Within r²SCAN+rVV10, the (031) O<sub>13</sub>Pb<sub>4</sub>Sb<sub>2</sub>Ti<sub>2</sub> surface (Imm2) (remark: perhaps lowered by a distortion) is found to have a surface energy of 1.2 J/m².
The (101) surface plane of NaZn<sub>2</sub>GaSe<sub>4</sub> (sodium zinc gallium selenide) (I-42m) was studied in r²SCAN+rVV10, where its surface energy equals 0.5 J/m².
yavapaiite-type BaO<sub>8</sub>P<sub>2</sub>Zr was studied in r²SCAN+rVV10, where its density equals 3.94 g/cm³, its energy above competing phases equals -11 meV/atom and its cohesive energy equals 6.29 eV/atom.
Within r2SCAN, Ra3Bi2O6 (I4/mmm) is found to have a formation energy of -2.1 eV per atom.
Within r²SCAN+rVV10, KTe3O6F (R-3) is found to have a shear modulus of 18 GPa and a Young's modulus of 46 GPa.
Ta<sub>6</sub>Co<sub>16</sub>Si<sub>7</sub> (tantalum cobalt silicide) (Fm-3m) was studied in r2SCAN, where its shear modulus equals 141 GPa and its Young's modulus equals 356 GPa.
Cd<sub>3</sub>S<sub>2</sub>Te (Fdd2) was studied in HSE06, where its computed band gap equals 1.6 eV.
Within r2SCAN, B2 ZrRu (Pm-3m) is found to have a bulk modulus of 193 GPa.
Within r2SCAN, the Ti-Zn-Sn compound Ti<sub>6</sub>ZnSn (Pm-3) is found to have a bulk modulus of 112 GPa.
La3Ge2Si2 (C2/m) was studied in r2SCAN, where its net magnetic moment equals 0.0 μB per atom.
Within r2SCAN, γ-B is found to have a volume of 7 Å³ per atom. Measurements on B (R-3m) find a volume of 7.87 Å³/atom (diffraction).
RbRh<sub>5</sub>S<sub>8</sub> (rubidium rhodium sulfide) (C2/m) was studied in HSE06, where its computed least direct gap equals 1.78 eV, its density equals 5.41 g/cm³ and its energy above competing phases equals -5 meV/atom.